First-principles data

Crystal & Space group & Case & Method & Remark & Result & measured \\
\hline
Pd3P & Pnma & (010) surface, 11.1 Å film & PW91 & - & work function 4.50 eV & - \\
monoclinic Zr$_2$Sn$_2$SSe$_7$ & #8 & 2D sheet, N = 2 layers & r²SCAN+rVV10 & - & theoretical band gap 0.00 eV & - \\
CsRbLi4I6 & C2/m & - & MACE-MPA-0 (machine-learned potential) & - & energy of formation -1.44 eV/atom & - \\
cubic Mg$_3$MnO$_4$ & #221 & neutral H at an interstitial site (H$_{i}$), 32-atom simulation cell & PBEsol & - & largest shift of a host atom 0.184 Å & - \\
orthorhombic In$_3$SbAs$_2$ & #36 & - & MACE-MPA-0 (machine-learned potential) & - & shear modulus (Hill average) 19.24 GPa; Young's modulus (Hill average) 50.66 GPa; highest zone-centre vibration of the computed cell 207.8 cm⁻¹; energy of mixing from InSb and InAs in the P63mc structure 8.117 meV/atom & - \\
costibite CoSbS & Pmn21 & neutral Sb-on-Co antisite, 24-atom cell, from the pure elements & SevenNet-0 (machine-learned potential) & - & defect formation energy 1.59 eV & - \\
cubic barium metaplumbate & - & - & MACE-MPA-0 (machine-learned potential) & - & volume 16.5 Å³/atom & BaPbO3 (C2/m): volume 15.47 Å³/atom (diffraction) \\
trigonal Ga$_2$AlAs$_2$Sb & #156 & Te replacing As (Te$_{As}$) (next to 3 Al and 1 Ga), 1 of 8 replaced & revPBE & - & theoretical gap between filled and empty levels 0.000 eV & - \\
tetragonal Ti$_2$NbN$_3$ & #139 & vanadium replacing Nb, 1 of 5 replaced & PBEsol & - & substitution energy 0.00 eV & - \\
monoclinic Ca$_4$SnPbO$_8$ & #10 & - & r²SCAN+rVV10 & - & energy of formation -2.61 eV/atom & - \\
orthorhombic In$_2$PBr & #31 & - & RPBE & doubtful: it includes the strain energy of another functional's geometry & energy of formation -0.18 eV/atom & - \\
Hf$_2$ZrS$_4$Te$_2$ & - & neutral vacancy on the Hf sublattice (V$_{Hf}$) in a sheet, 36-atom supercell, referenced to the pure elements & r2SCAN & - & defect formation energy 6.63 eV & - \\
Y2Sc3N5 & Immm & (010) surface, 4.7 Å film & PBEsol & - & electron affinity 2.66 eV & - \\
monoclinic TaSbO$_5$ & #6 & Sn replacing Sb (Sn$_{Sb}$), 1 of 4 replaced & PBE & doubtful & substitution energy 0.59 eV & - \\
monoclinic copper diphosphide & #14 & - & PBEsol & - & lattice constant a 5.742 Å; lattice constant b 4.764 Å; lattice constant c 7.437 Å & a = 5.8, b = 4.806, c = 7.526 Å (X-ray diffraction, on the paper's own axes) \\
tetragonal Ba$_2$SrTi$_3$O$_9$ & #99 & neutral vacancy on the O sublattice (V$_{O}$) (site 6 of 6), 30-atom supercell, referenced to the pure elements & PBE & - & defect formation energy 5.15 eV & - \\